DFT results

Experiment gives Y2O3 (Ia-3) a volume of 15.07 Å³/atom (298 K, diffraction).
Q: What does MACE-MPA-0 (machine-learned potential) give for Y<sub>2</sub>O<sub>3</sub> in R-3c?
A: The mean atomic volume is 15 Å3/atom.

Task: estimate the DFT-r2SCAN result for Sn<sub>4</sub>OF<sub>6</sub> in P2<sub>1</sub>2<sub>1</sub>2<sub>1</sub>.
Answer: mean atomic volume 20 Å3/atom